ε-TaN in P-62m, (10-11)-oriented surface, t_film = 7.3 Å | DFT-PBE | work function φ 4.2 eV; vs lab value: TaN (phase not stated): work function = 4.3 eV (film, approximate, gate metal)
L12 Pd3Sn in Pm-3m, (111) surface, 6.9 Å film | SCAN | work function φ 4.8 eV
TaWMoS₆, atomically thin sheet | optB88-vdW | work function φ 5.9 eV
D019 MoCo₃ in P6₃/mmc, (10-10)-oriented surface, t_film = 8.8 Å | RPBE | work function φ 4.0 eV
Co₂PtPd in Pmmm, (110)-oriented surface, t_film = 4.4 Å | DFT-PBEsol | work function φ 5.1 eV
Ni₃AgZn₄ in Cmmm, (010)-oriented surface, t_film = 12.0 Å | DFT-PBEsol | work function φ 4.5 eV
TiNbRu2 in Fm-3m, (110) surface, 8.7 Å film | DFT (r2SCAN) | work function φ 4.5 eV
Mg₃Au, slab cut parallel to the (0001) plane, around 8 angstroms thick, outermost magnesium swapped out for silver | DFT-PBEsol | work function φ 4.0 eV
delafossite CuInO₂, (10-10)-oriented surface, t_film = 3.8 Å | DFT-PBEsol | work function φ 5.0 eV
W₅Mo₂ in C2/m, (001)-oriented surface, t_film = 5.3 Å | optB88-vdW | work function φ 3.5 eV
ScInN₂ in R-3m, (11-20)-oriented surface, t_film = 4.9 Å | DFT-PBEsol | work function φ 4.1 eV
PdSe2 in Pa-3, (100) surface, 12.4 Å film | DFT-PBE | work function φ 4.8 eV; vs lab value: PdSe2 (puckered pentagonal layered, Pbca): work function = 4.88 eV (film, 20 layers, Kelvin probe force microscopy)
Nb₄CN₂ in I-4m2, (100)-oriented surface, t_film = 8.8 Å | DFT-PBEsol | work function φ 3.4 eV
HfB₂, slab cut parallel to the (11-20) plane, film thickness ~8 Å | DFT-PBEsol | work function φ 4.3 eV
FeS in P4/nmm, atomically thin sheet, 2 ML | r2SCAN+rVV10 (remark: doubtful) | work function φ 4.9 eV
WMoSi₄, slab cut parallel to the (100) plane, ~8 Å thick ({001} of the parent tetragonal lattice) | optB86b-vdW | work function φ 4.6 eV
Li2PdIn in F-43m, (110) surface, 6.7 Å film | DFT-PBEsol | work function φ 3.8 eV
Pb2TeS in R-3m, (11-20) surface, 6.7 Å film | DFT (LDA) | work function φ 4.7 eV
L10 MgIn, (110)-oriented surface, t_film = 13.9 Å | DFT-PBEsol | work function φ 4.0 eV
WTiO₄ in I-4m2, (100)-oriented surface, t_film = 5.8 Å | DFT-PBE | work function φ 4.2 eV
rock-salt TiN in Fm-3m, (001)-oriented surface, t_film = 4.2 Å | DFT-PBE | work function φ 2.6 eV; vs lab value: TiN (Fm-3m): work function = 4.5 eV (approximate value)
TiTaGe₂Si₂ in F222, (110)-oriented surface, t_film = 4.2 Å | DFT-PBEsol | work function φ 4.5 eV
face-centered cubic Ir, (001)-oriented surface, t_film = 13.4 Å | PBE+rVV10L | work function φ 5.7 eV; vs lab value: work function = 5.67 eV (fcc, single crystal, (001) face)
MoP in P6₃/mmc, (10-10)-oriented surface, t_film = 5.5 Å | revPBE | work function φ 4.9 eV